Computed values

Crystal, Space group, Case, Functional, Remark, Magnetization M [μB per atom], lab value
CoPdBr4, -, sheet, optB86b-vdW, -, 0.5, -
TiNbPb2O6, P4/mmm, +3% uniaxial deformation along [110], LDA, -, 0.0, -
Ni3Pd3CoMn, P-4m2, ε_biax = -3% in the (001) plane, GGA-PBE, -, 1.1, -
Mo2VCsO8, P-3m1, at a pressure of 2 GPa, r²SCAN, -, 0.2, -
CrTaC2, P4/mmm, lattice parameters set to TaMoC2 values, GGA-PBE, -, 0.6, -
bcc Fe, Im-3m, -, WC, -, 2.2, saturation moment per atom 2.22 μB (from saturation magnetisation)
FeSbSe4, -, sheet, vdW-DF, not the ground state, 0.3, -
Sr2CrMoO6, Fm-3m, -, LDA, -, 0.2, -
PdPtFe, Imm2, -, LAK, -, 1.3, -
Co5Gd, P6/mmm, "-4.5% [0001] uniaxial strain, lateral dimensions fixed", LAK, -, 2.5, unstrained Co5Gd (P6/mmm): saturation moment per atom 0.2283 μB (low-temperature experimental moment)
MnTe, P63/mmc, at 2 GPa, LDA, -, 0.0, -
CoMnOS, Cm, +1% uniaxial deformation along [010], GGA-PBE, -, 0.0, -
ilmenite-type MnGeO3, -, -2.4% uniaxial deformation along [0001], r²SCAN, -, 0.0, -
CrAu4, I4/m, -, GGA-PBEsol, -, 0.8, -
MnCuTlN2, P-4m2, -, GGA-PBEsol, -, 0.5, -
PtMnSe2, P-3m1, lattice parameters set to MnPtTe2 values, LDA, -, 0.0, -
TiMnO3-I, -, ε_biax = -3% in the (0001) plane, HSE06, -, 0.0, -
Fe3C2Ge, P63/mmc, -, GGA-PBE, -, 0.3, -
olivine-type FeLiAsO4, -, -, PBE+U, -, 0.0, -
ReVS2Te2, P-6m2, -, r2SCAN+D3(BJ), -, 0.2, -
TiZrCr2N4, Pmm2, -, rSCAN, doubtful, 0.5, -
Mn2SeTe, P-4m2, -, GGA-PBEsol, not the ground state, 2.4, -
BaLaCo2O6, P4/mmm, spins alternating (001) planes, GGA-PBEsol, doubtful, 0.0, "Ba0.5La0.5CoO3 (P4/mmm): saturation moment per atom 0.3 μB (5 K, SQUID magnetometry)"
Ni2CoFe, Fm-3m, -, GGA-PBEsol, -, 1.4, -